Simulation summary

[DFT (PBEsol)] GaAl5N6 (No. 187): atomic volume = 10.0 Å3/atom
[rigid-ion Morse (force field)] SnSiO4 (P2): atomic volume = 14.8 Å3/atom
[PET-OMat-S (machine-learned potential)] Hf2CH (No. 166): atomic volume = 12.3 Å3/atom
[Stillinger-Weber (force field)] HgZn5SeTe5 (No. 156): atomic volume = 28.2 Å3/atom
[DFT (PBE)] VNb2GeSi5 (No. 107), at 6 GPa: atomic volume = 14.0 Å3/atom
[PBE+U] Mn2Sb2Ga2O9 (Pbam): atomic volume = 14.0 Å3/atom
[SevenNet-l3i5+D3(BJ) (machine-learned potential)] NaH2As3O9 (No. 2): atomic volume = 11.8 Å3/atom [observed: volume 11.56 Å³/atom (diffraction)]
[DFT (r2SCAN)] cubic perovskite LaCoO3, at 10 GPa: atomic volume = 10.5 Å3/atom [observed: LaCoO3 (Pm-3m) at ambient pressure: volume 11.15 Å³/atom (diffraction)]
[GFN1-xTB (tight binding)] ordered Cd0.5Mg0.5Ga2O4 (No. 216), (001) biaxial strain, ε = -2%: atomic volume = 11.4 Å3/atom
[SevenNet-0+D3(BJ) (machine-learned potential)] InTe (P63/mmc): atomic volume = 35.6 Å3/atom [observed: InTe (Fm-3m): volume 29.22 Å³/atom (diffraction)]
[DFT (PBEsol)] ordered Mg0.2Zn0.8O (No. 12), ε_[001] = +1.5%, uniaxial: atomic volume = 9.7 Å3/atom
[DFT (PBE)] ordered Ta0.25Nb0.75P (No. 6), ε_[001] = +1%, uniaxial: atomic volume = 17.3 Å3/atom
[DFT (PBE)] Pb2NCl (No. 166): atomic volume = 23.1 Å3/atom
[PBE+D3(BJ)] ordered GaTe0.5Se0.25S0.25 (No. 156): atomic volume = 26.6 Å3/atom
[PET-MAD-S 1.6 (machine-learned potential)] YInSnMoS8 (I-4m2), at 1.5 GPa: atomic volume = 24.7 Å3/atom
[GFN1-xTB (tight binding)] MgZnGa4O8 (F-43m), +2.4% biaxial strain in the (110) plane: atomic volume = 11.7 Å3/atom
[PET-MAD-S 1.6 (machine-learned potential)] hexagonal Ag2O (P-3m1), +1.5% biaxial strain in the (0001) plane: atomic volume = 14.3 Å3/atom [observed: unstrained Ag2O (Pn-3m): volume 17.50 Å³/atom (diffraction)]
[PET-OMAD-S (machine-learned potential)] MgCd5S3Se3 (P3m1), -0.5% biaxial strain in the (0001) plane: atomic volume = 25.9 Å3/atom
[DFT-LDA] TeSe3 (P4/mmm): atomic volume = 23.5 Å3/atom
[DFT (PBE)] ordered Zr0.5Ti0.5MoSi2 (No. 25): atomic volume = 15.9 Å3/atom
[DFT (PBE)] HfTi2O6 (No. 5): atomic volume = 21.1 Å3/atom
[DFT (PBEsol)] AlAg (No. 129): atomic volume = 16.3 Å3/atom [observed: AlAg (R-3m): volume 17.18 Å³/atom (diffraction)]
[DFT (PBE)] In8N5P3 (P3m1), +3% biaxial strain in the (0001) plane: atomic volume = 20.1 Å3/atom
[DFT (PBEsol)] Zr3Mo2N5 (No. 166), at 4 GPa: atomic volume = 10.8 Å3/atom
[PET-OMat-S (machine-learned potential)] ordered Sc0.75In0.25N (No. 166), ε_[1-100] = +2.4%, uniaxial: atomic volume = 12.1 Å3/atom
[MACE-MPA-0 (machine-learned potential)] Sn2SSe3 (C2): atomic volume = 31.7 Å3/atom
[DFT (r2SCAN)] CsAu3Se2 (No. 164): atomic volume = 31.5 Å3/atom [observed: volume 29.64 Å³/atom (diffraction)]
[DFT (PBE)] PdCuCoSn (F-43m), at 5 GPa: atomic volume = 14.5 Å3/atom
[GFN1-xTB (tight binding)] WMo3S6Se2 (Cm), at 2 GPa (remark: doubtful: it relaxed to a cell whose proportions differ from the given one's by over 8%): atomic volume = 17.4 Å3/atom
[DFT-LDA] AgTaO3 (No. 167), ε_[0001] = +0.75%, uniaxial: atomic volume = 11.7 Å3/atom [observed: unstrained AgTaO3 (R3c): volume 12.10 Å³/atom (diffraction)]
[SevenNet-0 (machine-learned potential)] ordered Si0.5Sn0.5 (No. 156): atomic volume = 27.7 Å3/atom
[DFT (PBE)] Ge5C3 (No. 38), at 5 GPa: atomic volume = 14.6 Å3/atom